Computed values

HSE12s predicts that the (11-20) surface of GdGa2 (P6/mmm) (8.4 Å film) has a calculated VBM–CBM gap of 0.0 eV.
HSE06+D3(BJ) gives WMoNbSe6 (No. 8) a calculated VBM–CBM gap of 0.0 eV.
r²SCAN gives the (10-10) surface of Ti3MoRh2 (P-3m1) (7.5 Å film) a calculated VBM–CBM gap of 0.0 eV.
GGA-PBEsol gives Cu2V (No. 191) a calculated VBM–CBM gap of 0.0 eV.
v2-sregTM predicts that the (11-20) surface of Y5N (R-3m) (5.2 Å film) has a calculated VBM–CBM gap of 0.0 eV.
GLLB-SC gives a freestanding sheet of epsilon-indium(II) selenide (No. 187) (3-layer) a calculated VBM–CBM gap of 1.6 eV. Experiment gives InSe (P-6m2) an optical gap of 1.9 eV (film, 2 layers, 300 K, photoluminescence).
N12 predicts that LaPtAs (P-6m2) has a calculated VBM–CBM gap of 0.0 eV.
rVV10 predicts that Ta2Hf2Se2Te5S (No. 8) has a calculated VBM–CBM gap of 0.0 eV.
HSEsol gives FeCa3O4 (No. 221) (remark: doubtful: the run may have ended in a false, metastable or unconverged electronic or spin state) a calculated VBM–CBM gap of 0.0 eV.
LDA+SOC predicts that a freestanding sheet of YSiTe3 (No. 162) (number of layers: 1) has a calculated VBM–CBM gap of 0.7 eV.
HSEsol gives PtPdF8 (No. 44) a calculated VBM–CBM gap of 2.6 eV.
DFT-LDA predicts that the (110) surface of TaRh2Al (P4/mmm) (4.1 Å film) has a calculated VBM–CBM gap of 0.0 eV.
HSE06+D3 gives a freestanding sheet of indium sulphide (No. 36) (number of layers: 1) a calculated VBM–CBM gap of 2.9 eV. When bulk In2S3 (I41/amd) is measured, the band gap is 2.1 eV.
r²SCAN gives In2SrBaI6 (No. 146) a calculated VBM–CBM gap of 3.1 eV.
HSE gives InRhZrMg (No. 216) a calculated VBM–CBM gap of 0.7 eV.
HSE predicts that the (010) facet of HgCd4S4Te (No. 8) (d_slab = 4.2 Å) has a calculated VBM–CBM gap of 2.8 eV.